First-principles data

1. tetragonal CoGa3 (P42/mnm, no. 136): revPBE net magnetic moment 0.0 μB per atom
2. filled skutterudite LaFe4Sb12: r²SCAN+rVV10 elastic constant C33 197 GPa, elastic constant C44 54.8 GPa, elastic constant C66 54.8 GPa
3. monoclinic K3CdB5O10 (P21/c, no. 14): revPBE+D3 volume 14 Å³ per atom [experimental value: volume = 13.75 Å³/atom (296 K, diffraction)]
4. honeycomb lithium iridate: AM05 isotropic shear modulus 59.8 GPa, isotropic Young's modulus 154 GPa, isotropic Poisson's ratio 0.292, elastic constant C11 234 GPa, elastic constant C12 92.3 GPa, elastic constant C13 75.8 GPa